WC run on KO3Cl (Pnma) finished: theoretical band gap = 5.63 eV [lab value: KO3Cl (P21/m): band gap = 8.0 eV (reflection and photoemission yield spectra)]